Computed values

compound	symmetry	case	method	remark	highest phonon wavenumber at q = 0 (without LO–TO splitting) [cm^-1]	experiment
Nb8Ni3Ru	C2/m, #12	-3% biaxial strain in the (001) plane	r2SCAN	without LO-TO splitting	274	-
AlBGaInSb4	I-4, #82	-	PET-OMAD-S (machine-learned potential)	without LO-TO splitting	492	-
Cs2TiTeO6	Fm-3m	-	PBEsol	without LO-TO splitting	625	-
c-boron nitride	-	+3.6% uniaxial strain along [001]	PBEsol	without LO-TO splitting	1026	unstrained BN (F-43m): highest zone-centre phonon 1054 cm⁻¹
AuCuSe4SnZn	I-4, #82	-	PBEsol	without LO-TO splitting	216	-
AgCuMgSc	F-43m, #216	-	HSE06	without LO-TO splitting	248	-
F6Li2Te	P-31m, #162	-	SevenNet-l3i5+D3(BJ) (machine-learned potential)	without LO-TO splitting	501	-
Cd2GaLiO4	I-42m, #121	-	MACE-MPA-0 (machine-learned potential)	without LO-TO splitting	585	-
Ga5P4Sb	Imm2	-0.5% biaxial strain in the (100) plane	PBEsol	without LO-TO splitting	379	-
B2 CoGa	Pm-3m	at 3 GPa	PET-OMAD-S (machine-learned potential)	without LO-TO splitting	246	-
Al3Sc4	P6/mmm, #191	-	HSE06	without LO-TO splitting	381	-
Ga3AlBAs5	Imm2	-	GFN1-xTB (tight binding)	without LO-TO splitting	520	-
Cu3K3P2	R-3m, #166	at 2 GPa	r2SCAN	without LO-TO splitting	386	-
AlGaLa	P63/mmc, #194	-	r2SCAN	without LO-TO splitting	333	-
Pt6TaV	Cmmm, #65	-	PBEsol	without LO-TO splitting	194	-
IrPt2Pd	P4/mmm	on the lattice of CoPt2Pd	PET-OMat-S (machine-learned potential)	without LO-TO splitting	218	-